Computed values

Calculations on tetragonal MnPtNi₆ in P4/mmm, tetragonal (SL with (m, n) = (2, 2)) with DFT-PBEsol yield an energy of formation of -0.1 eV per atom.
With DFT (r2SCAN), we obtain for In2Ag3Au3Sb2 in Pmm2 (1 + 1 superlattice) a density of 10.82 g/cm³, a mean distance to the nearest neighbour of 2.858 Å, a lattice constant a of 3.711 Å, a lattice constant b of 5.792 Å, a lattice constant c of 9.910 Å and a mean distance from Au to its 9 nearest neighbours of 2.927 Å.
With DFT-PBEsol, we obtain for monoclinic Sb₃TeS in P2/c, monoclinic (SL with (m, n) = (2, 2)) a volume of 28 Å³ per atom.
With SCAN, we obtain for tetragonal ScN (scandium nitride) in P4₂/mnm, tetragonal an onset of strong absorption (10 per μm) of 3.533 eV, a reflectance at 589 nm of 19.91 %, a refractive index at 589 nm of 2.612, an extinction coefficient at 589 nm of 0.000, a refractive index at 193 nm of 2.417 and an extinction coefficient at 193 nm of 1.809. Measurements on ScN (Fm-3m) find a refractive index of 2.46.
With BEEF-vdW, we obtain for monoclinic Hf₈VMo in P2/m, monoclinic (SL with (m, n) = (1, 1)) (remark: doubtful: it includes the strain energy of another functional's geometry) an energy of formation of 0.1 eV per atom.
Calculations on tetragonal Mn₂CoRhZn₄ in P4/mmm, tetragonal (SL with (m, n) = (1, 1)) with MACE-MPA-0 (machine-learned potential) yield a bulk modulus of 139 GPa.
Calculations on B2 MoW (SL with (m, n) = (1, 1)) with optB88-vdW yield a volume of 16 Å³ per atom.
Calculations on tetragonal Co₃Ga in I4/mmm, tetragonal with DFT-PBEsol yield a volume of 11 Å³ per atom.
With DFT (r2SCAN), we obtain for orthorhombic CdTiAlGa in Pmm2, orthorhombic (SL with (m, n) = (2, 2)) a volume of 17 Å³ per atom.
With OFR2, we obtain for MnCoFe2 in P4/mmm (1 + 1 superlattice) a net moment of 1.9 μB per atom.
With DFT (LDA), we obtain for cubic Pd₆AlIn in Fm3̄m, cubic (SL with (m, n) = (1, 1)) a density of states within about 0.4 eV of the Fermi level of 0.772 states/eV per atom.
Calculations on cubic TiPdNiAl in F4̄3m, cubic with DFT-PBEsol yield an energy of formation of -0.7 eV per atom.
With DFT (r2SCAN), we obtain for orthorhombic Pd₄Ag₂ZnHg in Pmmm, orthorhombic (SL with (m, n) = (3, 3)) a volume of 16 Å³ per atom.
With DFT (LDA), we obtain for a sheet of BSe (two layers, parallel, Se over Se) a binding energy of the two layers of 0.058 J/m².
Calculations on monoclinic MnFeCo₂Si₂ in P2₁/c, monoclinic (SL with (m, n) = (2, 2)) with DFT-PBEsol yield a density of states within about 0.4 eV of the Fermi level of 0.760 states/eV per atom, a spin polarisation near the Fermi level of -30.16 % and a largest spin moment on one atom of 2.783 μB.
With DFT (r2SCAN), we obtain for LaYZn2As2O2 in P4mm (1 + 1 superlattice) an energy of formation of -2.1 eV per atom.
Calculations on cubic Sc₂C (discandium carbide) in Fd3̄m, cubic with DFT (r2SCAN) yield a density of states within about 0.4 eV of the Fermi level of 0.641 states/eV per atom.
Calculations on Y3GaN in Pm-3m with hybrid DFT (HSE06) yield a computed band gap of 0.0 eV.
With PET-OMat-S (machine-learned potential), we obtain for tetragonal SrNiSnGe₂ in I4mm, tetragonal a volume of 21 Å³ per atom.
Calculations on orthorhombic Ti₂Pt₃ in Cmcm, orthorhombic with EAM (force field) yield a volume of 16 Å³ per atom.
With DFT-PBEsol, we obtain for tetragonal CuAl₅ in P4/mmm, tetragonal a density of states within about 0.4 eV of the Fermi level of 0.369 states/eV per atom.
With DFT-PBEsol, we obtain for orthorhombic In₂Au₄BiSb in Amm2, orthorhombic (SL with (m, n) = (2, 2)) a volume of 22 Å³ per atom.
Calculations on monoclinic TaMoIr₄Co₂ in C2, monoclinic (SL with (m, n) = (2, 2)) with DFT (r2SCAN) yield a density of 17.55 g/cm³, a mean distance to the nearest neighbour of 2.614 Å, a lattice constant a of 9.418 Å, a lattice constant b of 5.396 Å, a lattice constant c of 8.668 Å and a β of the conventional cell of 90.00 °.
With MACE-MPA-0 (machine-learned potential), we obtain for Ru2Si in Pnma a volume of 13 Å³ per atom.
With SevenNet-0 (machine-learned potential), we obtain for trigonal Mg₂LaSmCu₄ in P3̄m1, trigonal (SL with (m, n) = (2, 2)) an energy of formation of -0.2 eV per atom.
With PBEsol+DMFT, we obtain for trigonal HfVSe₄ in P3̄m1, trigonal (SL with (m, n) = (2, 2)) a largest lasting moment of a d shell in the paramagnet of 0.997 μB, a largest instantaneous moment of a d shell of 2.018 μB and a mass enhancement of the quasiparticles of 1.893.
Calculations on trigonal Ca₂VO₃ in P3̄m1, trigonal with mTASK (remark: not the ground state) yield a net moment of 0.5 μB per atom.
With rev-vdW-DF2, we obtain for trigonal VS₂ (vanadium disulfide) in P3̄m1, trigonal a density of 3.815 g/cm³, a mean distance to the nearest neighbour of 2.343 Å, a lattice constant a of 3.166 Å, a lattice constant c of 5.769 Å and a mean distance from S to its 3 nearest neighbours of 2.343 Å. When VS2 (P-3m1) is measured, a = 3.23 Å.
Calculations on WCo5 in Cmmm with DFT (r2SCAN) yield a net moment of 0.9 μB per atom.
With hybrid DFT (HSE06), we obtain for tetragonal Ba₄CuAuAs₂ in P4/mmm, tetragonal (SL with (m, n) = (1, 1)) a density of 6.301 g/cm³, a mean distance to the nearest neighbour of 3.449 Å, a lattice constant a of 5.631 Å, a lattice constant c of 7.977 Å, a mean distance from Au to its 8 nearest neighbours of 3.452 Å and a mean distance from Cu to its 8 nearest neighbours of 3.449 Å.
With r²SCAN+rVV10, we obtain for monoclinic SnPbO₂ in Pm, monoclinic (SL with (m, n) = (3, 3)) (remark: doubtful) a mean electron mass of 0.35 electron masses.
With DFT-PBEsol, we obtain for tetragonal RhCu₃ in I4/mmm, tetragonal a volume of 12 Å³ per atom.